Crystal; Space group; System; Theory; Mean atomic volume [Å³ per atom]; experiment
rhombohedral Pb₆SnS₇; #166; -; PET-MAD-S 1.6 (machine-learned potential); 26.5; -
orthorhombic Sc₂PdLi; #71; -; SevenNet-0 (machine-learned potential); 18.7; -
NiAuSn; I4/mmm; -; DFT (PBEsol); 17.0; -
hexagonal ordered Mg₀.₅Zn₀.₅O; #187; at 4.5 GPa; DFT-LDA; 10.7; -
Cs2Rb2Au2AsP; Pm; -; DFT (PBEsol); 32.8; -
tetragonal Cs₃AgAuI; #139; -; MACE-MPA-0+D3(BJ) (machine-learned potential); 42.0; -
cubic trinickel silicide; #225; -; hybrid DFT (HSE06); 10.5; -
orthorhombic SrAuCuSi₂; #22; -; vdW-DF-cx; 18.3; -
In3AlP3As; Amm2; -2.4% biaxial strain in the (010) plane; CHGNet 0.3.0 (machine-learned potential); 25.1; -
rhombohedral HfTiNi₂Ge₂; #160; -; vdW-DF3-opt2; 15.6; -
Pd7Au; Fm-3m; -; HISS+SOC; 15.2; -
tetragonal gadolinium oxide chloride; #129; -; DFT (PBEsol); 17.3; -
monoclinic ZnPbAsSb; #9; -; PET-MAD-S 1.6 (machine-learned potential); 29.6; -
rhombohedral SrGa₃; #166; -; PET-OMat-S (machine-learned potential); 24.6; -
tetragonal Mo₆IrCu; #123; -; DFT-LDA; 14.3; -
rhombohedral CoNiGeSi₃; #160; +1.6% uniaxial strain along [0001]; DFT (r2SCAN); 13.3; -
orthorhombic NiAuIn; #74; +3% uniaxial strain along [010]; BLYP; 20.6; -
trigonal CsAg₅Bi₂; #156; -; PET-MAD-S 1.6 (machine-learned potential); 28.7; -
L12 Pt₃Al; -; -1.6% biaxial strain in the (110) plane; DFT (r2SCAN); 14.5; -
K2NiF4-type calcium orthosilicate; #139; +2.4% uniaxial strain along [110]; DFT (PBEsol); 10.7; unstrained Ca2SiO4 (P21/c): volume = 12.32 Å³/atom (diffraction)
Nb3W5; Im-3m; -; SCAN; 16.3; -
tetragonal Fe₄HfSi₃; #123; -; optB88-vdW; 11.7; -
tetragonal LaPtGe₂Si; #107; -; OFR2; 19.3; -
cubic Cs₂KLuCl₆; #225; -; WC; 33.1; -